Relaxed structures from a DFT study of P on Se's site in Bi2Se3 (R-3m)

They can include metastable forms and reference structures, such as a clean host or a free molecule. Learned potentials proposed many of the starting structures, and made any amorphous part.

A periodic cell (Bi20PSe29, charge -1), relaxed in HSE06:
50
Lattice="-10.3616 3.5894 0 -4.1447 -4.7858 -9.76 -6.217 -5.9823 9.76" pbc="T T T"
Se -14.503 -1.195 -9.755
Bi -12.426 -2.393 -7.828
Bi -8.269 -2.419 -7.846
Se -14.503 -3.579 -6.31
Se -10.362 -3.581 -6.307
Se -6.216 -3.59 -6.302
Se -12.417 0.002 -6.299
Se -8.298 -4.773 -3.459
P -14.517 -1.203 -3.497
Se -10.377 -1.188 -3.463
Se -6.243 -1.225 -3.455
Se -16.566 -4.794 -3.448
Se -12.452 -4.799 -3.446
Bi -6.113 -5.906 -2.018
Bi -4.154 -2.519 -2.018
Bi -12.556 -2.322 -2.019
Bi -18.639 -5.958 -1.897
Bi -14.508 -5.978 -1.908
Bi -10.354 -5.956 -1.898
Bi -8.322 -2.39 -1.917
Bi -10.371 1.199 -1.918
Se -16.582 -7.183 0.001
Se -12.43 -7.183 0.005
Se -8.32 -7.192 0.029
Se -14.503 -3.594 0.003
Se -10.332 -3.6 0.029
Se -6.219 -3.58 0.005
Se -12.426 0.008 0.004
Se -8.285 0.003 0.006
Se -4.137 0.023 0.028
Bi -10.331 -8.365 1.913
Bi -16.572 -4.779 1.911
Bi -12.427 -4.785 1.9
Bi -8.298 -4.782 1.883
Bi -14.503 -1.201 1.905
Bi -10.359 -1.201 1.905
Bi -6.203 -1.199 1.901
Bi -2.072 -1.193 1.909
Se -14.493 -5.955 3.434
Se -10.355 -5.97 3.449
Se -6.188 -5.974 3.438
Se -12.424 -2.383 3.437
Se -8.278 -2.381 3.434
Se -4.14 -2.388 3.442
Se -8.28 -7.199 6.3
Se -14.496 -3.594 6.341
Se -10.363 -3.606 6.329
Se -6.225 -3.589 6.344
Bi -12.427 -4.81 7.857
Bi -8.297 -4.806 7.859

A periodic cell (Bi20PSe29, charge +5), relaxed in DD-RSH-CAM:
50
Lattice="-10.3616 3.5894 0 -4.1447 -4.7858 -9.76 -6.217 -5.9823 9.76" pbc="T T T"
Bi -12.5 -2.399 -7.816
Bi -8.473 -2.323 -7.845
Se -6.189 -3.574 -6.35
Se -10.339 -3.541 -6.313
Se -14.472 -3.633 -6.233
Se -12.396 -0.028 -6.245
P -5.97 -3.674 -4.086
Se -7.947 -4.633 -3.611
Se -12.394 -4.813 -3.49
Se -6.167 -1.448 -3.547
Se -16.585 -4.776 -3.442
Se -10.288 -1.237 -3.393
Bi -18.731 -6.002 -2.007
Bi -14.501 -5.983 -1.992
Bi -10.513 -6.149 -1.899
Bi -12.249 -2.51 -1.907
Bi -10.315 1.215 -1.904
Bi -6.227 -6.172 -1.692
Bi -8.285 -2.32 -1.727
Bi -4.01 -2.318 -1.733
Se -12.303 -7.174 -0.123
Se -8.204 -7.127 -0.056
Se -10.457 -3.561 -0.129
Se -4.109 -0.144 -0.105
Se -16.54 -7.26 -0.037
Se -20.688 -7.145 0.015
Se -14.502 -3.67 0.02
Se -8.232 -0.031 0.005
Se -6.197 -3.619 0.08
Se -12.392 -0.021 0.07
Bi -2.008 -1.431 1.894
Bi -10.209 -8.375 1.997
Bi -12.381 -4.829 2.006
Bi -16.532 -4.733 1.992
Bi -6.174 -1.273 1.966
Bi -14.447 -1.244 1.971
Bi -10.297 -1.243 2.043
Bi -8.165 -4.775 2.05
Se -14.515 -6.023 3.475
Se -10.299 -5.982 3.505
Se -12.382 -2.453 3.515
Se -4.075 -2.457 3.488
Se -6.193 -6.002 3.558
Se -8.213 -2.396 3.561
Se -6.235 -3.645 6.213
Se -8.277 -7.249 6.311
Se -14.486 -3.602 6.285
Se -10.373 -3.62 6.273
Bi -8.286 -4.828 7.769
Bi -12.416 -4.626 7.905

A periodic cell (Bi20PSe29, charge +4, net moment 1 μB), relaxed in DD-RSH-CAM:
50
Lattice="-10.3616 3.5894 0 -4.1447 -4.7858 -9.76 -6.217 -5.9823 9.76" pbc="T T T"
Bi -12.482 -2.395 -7.812
Bi -8.43 -2.364 -7.832
Se -6.169 -3.563 -6.392
Se -10.326 -3.559 -6.299
Se -12.403 -0.017 -6.279
Se -14.471 -3.605 -6.232
P -6.016 -3.709 -4.096
Se -16.559 -4.768 -3.45
Se -12.394 -4.812 -3.473
Se -7.981 -4.67 -3.538
Se -6.166 -1.477 -3.515
Se -10.312 -1.25 -3.388
Bi -18.695 -5.97 -1.988
Bi -14.504 -5.983 -1.988
Bi -10.488 -6.128 -1.89
Bi -12.327 -2.492 -1.892
Bi -10.327 1.209 -1.918
Bi -6.121 -6.085 -1.766
Bi -4.041 -2.364 -1.711
Bi -8.322 -2.331 -1.714
Se -16.539 -7.274 -0.055
Se -12.289 -7.164 -0.113
Se -10.472 -3.55 -0.114
Se -4.111 -0.125 -0.086
Se -20.683 -7.178 0.003
Se -8.19 -7.147 -0.013
Se -14.481 -3.673 0.023
Se -8.237 -0.034 0.012
Se -6.186 -3.619 0.083
Se -12.388 -0.03 0.072
Bi -10.16 -8.326 1.839
Bi -2.01 -1.377 1.896
Bi -16.539 -4.751 1.993
Bi -12.387 -4.827 2.015
Bi -8.205 -4.789 2.031
Bi -6.176 -1.267 1.969
Bi -14.451 -1.241 1.972
Bi -10.305 -1.23 2.049
Se -14.498 -6.034 3.484
Se -10.3 -6.002 3.49
Se -6.209 -6.005 3.544
Se -12.382 -2.446 3.525
Se -4.077 -2.45 3.484
Se -8.22 -2.398 3.556
Se -6.227 -3.637 6.232
Se -8.295 -7.261 6.324
Se -14.494 -3.583 6.29
Se -10.373 -3.63 6.279
Bi -8.287 -4.839 7.776
Bi -12.434 -4.637 7.895

A periodic cell (Bi20PSe29, charge +3), relaxed in DD-RSH-CAM:
50
Lattice="-10.3616 3.5894 0 -4.1447 -4.7858 -9.76 -6.217 -5.9823 9.76" pbc="T T T"
Bi -12.34 -2.443 -7.959
Bi -8.309 -2.308 -7.795
Se -10.33 -3.56 -6.308
Se -6.284 -3.539 -6.27
Se -14.418 -3.38 -6.115
Se -12.723 -0.186 -5.966
P -14.107 -1.535 -4.78
Se -12.432 -4.902 -3.593
Se -10.257 -1.195 -3.557
Se -16.606 -4.793 -3.423
Se -8.311 -4.765 -3.412
Se -6.216 -1.184 -3.413
Bi -12.517 -2.337 -2.635
Bi -18.69 -6.017 -1.942
Bi -14.537 -5.999 -1.922
Bi -10.407 -5.995 -1.947
Bi -8.254 -2.399 -1.879
Bi -10.412 1.224 -1.87
Bi -6.367 -6.041 -1.821
Bi -4.139 -2.232 -1.791
Se -8.187 -7.1 -0.114
Se -4.14 -0.123 -0.058
Se -10.353 -10.755 -0.001
Se -16.597 -7.154 0.001
Se -12.404 -7.151 0.044
Se -6.226 -3.579 0.034
Se -12.423 0.021 0.034
Se -14.578 -3.642 0.134
Se -10.394 -3.507 0.086
Se -8.304 0.057 0.084
Bi -10.37 -1.379 1.841
Bi -16.389 -4.671 1.886
Bi -2.086 -1.238 1.886
Bi -12.364 -4.804 1.979
Bi -8.26 -4.779 1.958
Bi -6.237 -1.251 1.992
Bi -14.452 -1.16 1.966
Bi -10.48 -8.413 2.055
Se -14.492 -5.976 3.503
Se -10.344 -5.992 3.514
Se -6.151 -5.957 3.489
Se -12.406 -2.394 3.487
Se -8.306 -2.423 3.492
Se -4.116 -2.36 3.501
Se -8.309 -7.13 6.346
Se -14.553 -3.597 6.273
Se -10.383 -3.573 6.299
Se -6.233 -3.546 6.278
Bi -12.489 -4.729 7.783
Bi -8.275 -4.729 7.831

A periodic cell (Bi20PSe29, charge +2, net moment 1 μB), relaxed in DD-RSH-CAM:
50
Lattice="-10.3616 3.5894 0 -4.1447 -4.7858 -9.76 -6.217 -5.9823 9.76" pbc="T T T"
Bi -12.381 -2.452 -7.899
Bi -8.313 -2.379 -7.856
Se -10.334 -3.574 -6.308
Se -6.274 -3.54 -6.28
Se -14.444 -3.396 -6.128
Se -12.735 -0.166 -5.913
P -14.121 -1.468 -4.682
Se -12.453 -4.871 -3.562
Se -10.26 -1.179 -3.568
Se -16.597 -4.797 -3.433
Se -8.306 -4.769 -3.419
Se -6.219 -1.216 -3.426
Bi -12.528 -2.264 -2.581
Bi -18.688 -6.011 -1.939
Bi -14.543 -6.003 -1.921
Bi -10.421 -5.956 -1.927
Bi -8.266 -2.399 -1.876
Bi -4.125 -2.379 -1.933
Bi -10.396 1.225 -1.88
Bi -6.362 -6.028 -1.828
Se -8.19 -7.096 -0.112
Se -4.135 -0.132 -0.058
Se -20.708 -7.172 -0.002
Se -16.605 -7.162 0.008
Se -12.397 -7.154 0.047
Se -6.216 -3.577 0.01
Se -12.421 0.018 0.022
Se -14.589 -3.643 0.134
Se -10.379 -3.506 0.094
Se -8.295 0.059 0.068
Bi -8.275 -4.752 1.933
Bi -16.389 -4.684 1.897
Bi -10.366 -1.301 1.89
Bi -2.086 -1.242 1.86
Bi -12.366 -4.801 1.965
Bi -14.453 -1.158 1.964
Bi -6.215 -1.235 1.957
Bi -10.467 -8.414 2.053
Se -14.483 -5.991 3.464
Se -10.344 -5.993 3.503
Se -6.15 -5.942 3.475
Se -12.4 -2.376 3.488
Se -8.292 -2.401 3.482
Se -4.117 -2.354 3.492
Se -8.304 -7.144 6.332
Se -14.529 -3.607 6.296
Se -10.378 -3.583 6.309
Se -6.244 -3.543 6.317
Bi -12.461 -4.768 7.819
Bi -8.296 -4.753 7.858

A periodic cell (Bi20PSe29, charge +1), relaxed in DD-RSH-CAM with forces of up to 0.15 eV/Å left:
50
Lattice="-10.3616 3.5894 0 -4.1447 -4.7858 -9.76 -6.217 -5.9823 9.76" pbc="T T T"
Bi -8.356 -2.397 -7.914
Bi -12.524 -2.478 -7.685
Se -14.562 -3.673 -6.294
Se -10.357 -3.611 -6.3
Se -6.316 -3.569 -6.281
Se -12.926 -0.269 -5.675
P -14.218 -1.023 -3.925
Se -16.597 -4.847 -3.471
Se -12.469 -4.771 -3.505
Se -8.305 -4.775 -3.48
Se -10.282 -1.2 -3.506
Se -6.231 -1.201 -3.492
Bi -4.047 -2.419 -2.189
Bi -12.435 -2.236 -2.24
Bi -6.336 -6.036 -1.988
Bi -10.423 -5.942 -1.956
Bi -18.684 -6.015 -1.945
Bi -14.548 -6.015 -1.907
Bi -8.242 -2.401 -1.882
Bi -10.347 1.24 -1.889
Se -8.137 -7.085 -0.186
Se -20.701 -7.18 0.004
Se -16.602 -7.168 -0.008
Se -10.347 -3.611 -0.016
Se -6.177 -3.6 -0.045
Se -12.428 0.02 -0.022
Se -4.146 -0.003 0.007
Se -8.269 0.073 0.035
Se -12.352 -7.193 0.058
Se -14.592 -3.654 0.103
Bi -8.243 -4.734 1.836
Bi -2.097 -1.239 1.838
Bi -12.368 -4.802 1.941
Bi -16.392 -4.677 1.868
Bi -14.454 -1.161 1.923
Bi -10.369 -1.246 1.871
Bi -6.202 -1.222 1.882
Bi -10.477 -8.455 2.134
Se -14.488 -5.944 3.433
Se -6.145 -5.933 3.421
Se -8.274 -2.398 3.413
Se -4.117 -2.366 3.447
Se -10.326 -5.983 3.463
Se -12.398 -2.374 3.452
Se -8.211 -7.106 6.249
Se -14.506 -3.619 6.296
Se -10.352 -3.589 6.314
Se -6.244 -3.597 6.305
Bi -12.421 -4.777 7.846
Bi -8.28 -4.767 7.867

A periodic cell (Bi20PSe29, net moment 1 μB), relaxed in DD-RSH-CAM:
50
Lattice="-10.3616 3.5894 0 -4.1447 -4.7858 -9.76 -6.217 -5.9823 9.76" pbc="T T T"
Bi -12.425 -2.401 -7.809
Bi -8.267 -2.434 -7.821
Se -14.5 -3.575 -6.285
Se -10.343 -3.589 -6.284
Se -6.186 -3.597 -6.269
Se -12.435 -0.011 -6.26
Se -16.558 -4.808 -3.463
Se -12.431 -4.808 -3.458
Se -8.287 -4.787 -3.48
P -14.498 -1.207 -3.508
Se -10.377 -1.193 -3.489
Se -6.245 -1.215 -3.489
Bi -6.133 -5.922 -2.051
Bi -4.15 -2.484 -2.051
Bi -12.509 -2.336 -2.041
Bi -18.637 -5.972 -1.898
Bi -14.502 -5.977 -1.895
Bi -10.35 -5.98 -1.9
Bi -8.305 -2.386 -1.925
Bi -10.373 1.208 -1.922
Se -20.704 -7.176 0.008
Se -16.559 -7.189 0.018
Se -12.411 -7.171 0.018
Se -8.284 -7.175 0.023
Se -14.523 -3.599 0.006
Se -10.364 -3.591 0.01
Se -6.238 -3.587 -0.015
Se -12.441 0.001 -0.008
Se -8.304 -0.002 -0.005
Se -4.138 0.009 0.024
Bi -10.331 -8.367 1.934
Bi -16.577 -4.776 1.94
Bi -12.438 -4.777 1.914
Bi -8.304 -4.769 1.885
Bi -14.515 -1.193 1.901
Bi -10.371 -1.189 1.915
Bi -6.207 -1.202 1.9
Bi -2.068 -1.197 1.92
Se -8.289 -2.367 3.443
Se -4.142 -2.381 3.449
Se -14.507 -5.967 3.46
Se -10.366 -5.961 3.459
Se -6.216 -5.961 3.451
Se -12.448 -2.363 3.452
Se -8.284 -7.183 6.273
Se -14.502 -3.593 6.321
Se -10.366 -3.603 6.318
Se -6.215 -3.606 6.332
Bi -12.429 -4.797 7.85
Bi -8.299 -4.799 7.851

A periodic cell (Bi20PSe29, charge -1), relaxed in DD-RSH-CAM:
50
Lattice="-10.3616 3.5894 0 -4.1447 -4.7858 -9.76 -6.217 -5.9823 9.76" pbc="T T T"
Se -14.503 -1.195 -9.755
Bi -12.426 -2.392 -7.821
Bi -8.269 -2.419 -7.839
Se -14.503 -3.578 -6.294
Se -10.361 -3.58 -6.29
Se -6.216 -3.588 -6.286
Se -12.417 0.004 -6.282
Se -16.567 -4.795 -3.464
Se -12.453 -4.8 -3.462
Se -8.299 -4.774 -3.475
P -14.517 -1.204 -3.514
Se -10.378 -1.189 -3.48
Se -6.243 -1.227 -3.471
Bi -6.113 -5.907 -2.025
Bi -4.154 -2.519 -2.025
Bi -12.556 -2.322 -2.026
Bi -18.639 -5.959 -1.903
Bi -14.509 -5.979 -1.915
Bi -10.354 -5.956 -1.905
Bi -8.322 -2.39 -1.924
Bi -10.371 1.199 -1.925
Se -16.582 -7.183 0.001
Se -12.43 -7.183 0.005
Se -8.32 -7.192 0.029
Se -14.503 -3.594 0.003
Se -10.332 -3.6 0.029
Se -6.219 -3.58 0.005
Se -12.426 0.008 0.004
Se -8.285 0.003 0.006
Se -4.137 0.023 0.028
Bi -10.331 -8.365 1.92
Bi -16.571 -4.778 1.917
Bi -12.426 -4.785 1.907
Bi -8.298 -4.782 1.889
Bi -14.503 -1.201 1.912
Bi -10.358 -1.201 1.911
Bi -6.203 -1.199 1.908
Bi -2.072 -1.193 1.916
Se -14.493 -5.953 3.45
Se -10.355 -5.968 3.466
Se -6.188 -5.973 3.454
Se -12.424 -2.382 3.453
Se -8.277 -2.38 3.451
Se -4.14 -2.387 3.459
Se -8.28 -7.2 6.283
Se -14.497 -3.595 6.325
Se -10.364 -3.607 6.313
Se -6.225 -3.59 6.327
Bi -12.427 -4.81 7.851
Bi -8.297 -4.806 7.852
